Calculated properties

formula, space group, case, measured, method, remark, result
OsO4, C2/c, -, OsO4 (C2): volume 16.43 Å³/atom (diffraction), DFT (r2SCAN), -, volume per atom 16 Å³ per atom
IrZr, Pm-3m, -, volume 18.26 Å³/atom (diffraction), "PET-OMat (a learned potential that was trained on PBE), at its own relaxed structure and not DFT's", -, volume per atom 18 Å³ per atom
Fe2(SeO3)3, P63/m, -, "volume 14.04 Å³/atom (293 K, diffraction)", BEEF-vdW, -, volume per atom 15 Å³ per atom
perovskite ScSmO3, -, -, volume 12.70 Å³/atom (diffraction), DFT (PBEsol), -, volume per atom 12 Å³ per atom
Bi12GeO20, I23, -, static permittivity 38.7, r2SCANh, -, static ε_r 39
hcp Tb, -, -, volume 31.97 Å³/atom (diffraction), LAK, -, volume per atom 35 Å³ per atom
hexagonal MgB2, -, -, "bulk modulus 142.5 GPa (ceramic, resonant ultrasound spectroscopy)", DFT-LDA, -, bulk modulus B_0 160 GPa
V3BiPb3O12, Cc, -, -, vdW-DF-cx, -, lattice parameter a 10.743 Å; lattice constant b 15.184 Å; c-axis length 9.298 Å; lattice angle β 125.29 deg
Ce7Ni3, P63mc, -, -, PBE+D3, it relaxed far from the starting structure, polycrystalline shear modulus G 16.9 GPa; orientation-averaged Young's modulus 46.3 GPa; ν (polycrystalline) 0.364; C11 75.7 GPa; C12 45.6 GPa; C13 44.8 GPa
wurtzite BeO, P63mc, -, "refractive index 1.719 (bromellite (wurtzite type), at 589 nm), size of the birefringence 0.015 (bromellite, at 589 nm)", RPBE, "of the electrons alone, at long wavelengths", n 1.76; optical anisotropy Δn 0.0185
RbTiO(PO4), Pna21, -, "volume 13.91 Å³/atom (293 K, diffraction)", DFT (PBE), -, volume per atom 14 Å³ per atom
Rh2Gd, Fd-3m, -, -, r2SCAN+D3, -, volume per atom 17 Å³ per atom
h-MnHoO3, -, -, -, r2SCAN+U, -, C33 339 GPa; C44 103 GPa; C66 59.1 GPa
α-MoO3, Pnma, on the r2SCAN+rVV10 structure, "cohesive energy 5.5367 eV per atom (rhombic, 0 K)", diffusion Monte Carlo, -, cohesive energy E_coh 5.40 eV atom⁻¹
ZrSiS, P4/nmm, -, -, LAK, -, C33 156 GPa; C44 90.1 GPa; C66 124 GPa
Cr2AlC MAX phase, P63/mmc, -, -, hybrid DFT (HSE06), -, E_form 0.1 eV atom⁻¹